At the HSE level, Ca3PbS4 (Pmmm) shows a computed smallest direct band-gap energy E_g,dir of 2.82 eV.

At the r²SCAN level, TlSe-type InS2Tl shows a computed smallest direct band-gap energy E_g,dir of 1.24 eV. Experimentally, InS2Tl (layered, C2/c) has a smallest direct gap of 2.58 eV (10 K, absorption and reflection spectroscopy).

According to r2SCAN+U, LiVF5 (C2/c) has a computed smallest direct band-gap energy E_g,dir of 1.33 eV.

According to HSE, Ba2In2Se5 (Pbca, #61) has a computed smallest direct band-gap energy E_g,dir of 2.36 eV and a computed E_g^SOC of 2.27 eV.